First-principles data

Compound	Symmetry	Theory	Result	experiment
FeCoPdNi	Pmmm	BLYP	magnetic moment 1.38 μB per atom	FeCoPdNi (alloy, Fm-3m): saturation moment per atom = 1.453 μB (50 K, isothermal magnetization)
LaSrAlTiO6	F-43m	DFT (LDA)	formation energy -3.61 eV per atom	-